First-principles data

Hf4AlSiC2 in P-6m2 was studied in r²SCAN, where its density equals 10.30 g/cm³, its average nearest-neighbor distance equals 2.425 Å, its unit-cell edge length a equals 3.267 Å, its c equals 13.84 Å and its average Hf-site bond length (3 nearest neighbors) equals 2.268 Å.

Al2NP in Pmc21 was studied in PBEsol on HSE06 bands with spin–orbit coupling, where its direction-averaged μ_e at 300 K equals 796.2 cm2/V·s and its one-third of the trace of the hole mobility tensor at 300 K equals 115.1 cm2/V·s.

Mg3RhGa2 in Immm was studied in GGA-PBEsol, where its lowest zone-center optical phonon frequency (negative if imaginary) equals 74.72 1/cm.

SrCa3Ag8 in Cm was studied in GGA-PBEsol, where its enthalpy of formation equals -0.27 eV atom⁻¹.

Y2S2Se in R-3m was studied in r2SCAN+D3(BJ), where its average volume per atom equals 26.4 Å3/atom.

Nb6IrNi in Pm-3 was studied in OFR2, where its average volume per atom equals 16.4 Å3/atom.

Within GGA-PBEsol, In2Al5Sb7 in R3m is found to have a CBM effective mass of 0.08 m0.

Within r2SCAN+D4, ordered Hg0.25Mg0.75Te in Amm2 is found to have a lowest zone-center optical phonon frequency (negative if imaginary) of 23.46 1/cm.

rhombohedral BaTiO3 was studied in PET-OMat-S (machine-learned potential), where its average volume per atom equals 13.6 Å3/atom. Measurements on it find a volume of 12.84 Å³/atom (diffraction).

ordered Hf0.75Zr0.25 in Pm-3m was studied in rSCAN (remark: doubtful: it includes the strain energy of another functional's geometry), where its enthalpy of formation equals 0.08 eV atom⁻¹.

Within PET-OMat-S (machine-learned potential), ScCu4Zn in F-43m (remark: without LO-TO splitting) is found to have an ω_max(Γ) of 331 1/cm.

Al2O3 in R3m ((0001) in-plane biaxial strain of +3%) was studied in GGA-PBEsol, where its lowest zone-center optical phonon frequency (negative if imaginary) equals 214.5 1/cm, its lattice thermal conductivity (κ_xx + κ_yy + κ_zz)/3 at 300 K equals 12.86 W m⁻¹ K⁻¹, its in-plane (⊥ c) lattice thermal conductivity at 300 K equals 12.11 W m⁻¹ K⁻¹, its lattice contribution to the c-axis thermal conductivity at 300 K equals 14.37 W m⁻¹ K⁻¹ and its Tr(κ_L)/3 at 300 K with zero isotopic mass variance equals 12.87 W m⁻¹ K⁻¹. Experiment gives Al2O3 (α, corundum, R-3c) a thermal conductivity of 33 W/(m K) (single crystal, along c, undoped). Experiment gives unstrained Al2O3 (corundum, R-3c) a thermal conductivity of 0.3 W/(cm K) (in the basal plane, 298 K). Experiment gives unstrained Al2O3 (hexagonal, R-3c) a thermal conductivity of 30 W/(m K).

Sr2CaGaN3 in P4/mmm was studied in BEEF-vdW, where its average volume per atom equals 19.1 Å3/atom.

Within GGA-PBEsol, Ti2V4CN5 in P3m1 is found to have a theoretical band gap of 0.00 eV.

Within r²SCAN, TaGa2Al in I4/mmm is found to have a unit-cell edge length a of 3.808 Å, a c of 8.530 Å, a density of 9.326 g/cm³ and an average nearest-neighbor distance of 2.693 Å.

PtIn4 in Pm-3m (same cell size and shape as CoIn4) was studied in r²SCAN, where its average nearest-neighbor distance equals 2.683 Å and its average Pt-site bond length (6 nearest neighbors) equals 2.478 Å.